Calculated properties

According to GGA-PBE, Nb₂SrBa₃O₉ (space group #164) (+3% equibiaxial strain in (0001)) has a mean atomic volume of 16.6 Å3/atom. When unstrained Nb2SrBa3O9 (P63/mmc) is measured, the volume is 16.33 Å³/atom (diffraction).
According to GGA-PBEsol, a two-dimensional crystal of cupric selenide has a minimum optical phonon frequency ω_min at the Γ point (imaginary modes negative) of 118.7 cm-1.
According to GGA-PBE, CrFeCoSi (space group F-43m) (at 5 GPa) has a magnetic moment per atom of 0.67 Bohr magnetons per atom. Measurements on CrFeCoSi (alloy, Fm-3m) at ambient pressure find a saturation moment per atom of 0.705 μB (saturation magnetization).
At the WC level, HfMnGe (space group P-62m) (+1.5% uniaxial strain along [0001]) (remark: doubtful: the result may owe much to the strain of another method's geometry) shows a magnetic moment per atom of 0.55 Bohr magnetons per atom.